Computed values

PBE+D3(BJ) run on Se (P3121), substitutional I dopant (ISe), substitution level 1/27 finished: cell parameter a = 4.046 Å, cell length c = 5.234 Å, mean distance between the dopant and its 2 nearest neighbours = 2.831 Å, ΔV/V (per-atom volumes) = 1.843 %
GGA-PBE run on ordered Ta0.5Nb0.5N (P-6m2) (remark: doubtful) finished: DOS near EF (about ±0.2 eV) = 0.071 states/eV per atom
PET-OMat-S (machine-learned potential) run on ordered YHfZr0.5Ti1.5 (Fmm2) finished: average volume per atom = 22.9 A^3/atom
r²SCAN run on Ti2InC (P63/mmc), Mg substituting for In, 1 in 8 finished: DOS near EF (about ±0.4 eV) = 0.383 states/eV per atom
LDA run on PbF4 (I4/mmm), free-standing 2D crystal, 1L nanosheet finished: CBM depth below vacuum = 8.31 eV
r²SCAN+rVV10 run on (110) fcc Pt surface, 9.7 Å slab finished: work function φ = 5.29 eV; vs measured: work function 5.4 eV ((110) face)
MACE-MPA-0 (machine-learned potential) run on (11-20) GaCuPtAs surface (P3m1), 7.6 Å slab finished: surface energy = 0.68 J/m2
GGA-PBEsol run on (11-20) Mn3Cd2Te5 surface (R3m), 4.5 Å slab (remark: not the ground state) finished: highest spin moment of any atom = 4.273 Bohr magnetons
LDA run on HfMoS2Te2 (P3m1) finished: DOS near EF (about ±0.4 eV) = 0.443 states/eV per atom
GGA-PBEsol run on Zn6S4TeSe (R3) finished: cell parameter a = 6.754 Å, cell length c = 19.22 Å
PBE0@PBE run on (010) HfSiO4 surface (Cmmm), 9.8 Å slab finished: computed min. direct gap = 3.721 eV
LDA run on Re3W4 (I4mm), Ta at the W position (TaW) (site 2 of 4), 5% Ta doping finished: cell parameter a = 3.118 Å, cell length c = 21.85 Å, mean distance between the dopant and its 8 nearest neighbours = 2.722 Å, ΔV/V (per-atom volumes) = 0.268 %